Pb4Sn2S2Te3Se [C2] was studied in DFT-HSE06, where its formation enthalpy equals -0.42 eV/atom.
Within WC, Zn2MgO3 [P-3m1] is found to have a formation enthalpy of -1.84 eV/atom.
Within DFT-r2SCAN, orthorhombic TaNbAsN [Pmm2] is found to have a formation enthalpy of -0.67 eV/atom.
orthorhombic HfTaB4 [Pmmm] was studied in mBEEF, where its formation enthalpy equals -0.81 eV/atom.
monoclinic Fe2O5 [C2/m] was studied in DFT-HSE06 (remark: not the ground state; doubtful), where its formation enthalpy equals -0.58 eV/atom.
tetragonal Ga5P4Sb [I-4] was studied in DFT (LDA) (remark: doubtful: it includes the strain energy of another functional's geometry), where its formation enthalpy equals -0.34 eV/atom.
rhombohedral Al5P3BiSb [R3m] was studied in SOGGA, where its formation enthalpy equals -0.16 eV/atom.
trigonal Al6P2AsSb3 [P3m1] was studied in vdW-DF-cx (remark: doubtful: it includes the strain energy of another functional's geometry), where its formation enthalpy equals -0.27 eV/atom.
orthorhombic SrCaMgPAs [Cmc2_1] was studied in r2SCAN+rVV10 (remark: doubtful: it includes the strain energy of another functional's geometry), where its formation enthalpy equals -1.28 eV/atom.
Within PET-OMat-S (machine-learned potential), tetragonal Zr2VC3 [I4/mmm] is found to have a formation enthalpy of -0.62 eV/atom.
KBaOH [P4/nmm] was studied in SevenNet-l3i5 (machine-learned potential), where its formation enthalpy equals -1.12 eV/atom.
Within DFT (LDA), tetragonal Li2CaOS [P4/mmm] is found to have a formation enthalpy of -2.22 eV/atom.
Within DFT-r2SCAN, Ba2ZnAs2 [Ibam] is found to have a formation enthalpy of -1.17 eV/atom.
Within r2SCAN+SOC, orthorhombic TiNbRu2 [Cmcm] (remark: doubtful: it includes the strain energy of another functional's geometry) is found to have a formation enthalpy of -0.53 eV/atom.
Within DFT-PBEsol, cubic Ba3SrCl8 [Pm-3m] is found to have a formation enthalpy of -2.62 eV/atom.
rhombohedral Y6PO12 [R-3] was studied in DFT-HSE06, where its formation enthalpy equals -3.23 eV/atom.
tetragonal Ti3Al [I4/mmm] was studied in RPA@r2SCAN, where its formation enthalpy equals -0.25 eV/atom. In the lab, Ti3Al (P63/mmc) shows a formation enthalpy of -100 kJ/mol.
Rh4AlGaSi4 [C2/m] was studied in DFT-PBEsol, where its formation enthalpy equals -0.68 eV/atom.
cubic Na2InPb [F-43m] was studied in DFT (LDA), where its formation enthalpy equals -0.15 eV/atom.
Within DFT-PBEsol, rhombohedral CdCu4S4Se [R3m] is found to have a formation enthalpy of -0.23 eV/atom.
Within DFT (LDA), orthorhombic TaNbNi [Ima2] (remark: doubtful: it includes the strain energy of another functional's geometry) is found to have a formation enthalpy of -0.20 eV/atom.
Within OFR2, trigonal Nb2W2MoC5 [P3m1] is found to have a formation enthalpy of -0.26 eV/atom.
trigonal LaSc2NO2 [P-3m1] was studied in BEEF-vdW, where its formation enthalpy equals -2.61 eV/atom.
monoclinic Cu2ZnICl3 [Cm] was studied in DFT-r2SCAN, where its formation enthalpy equals -0.81 eV/atom.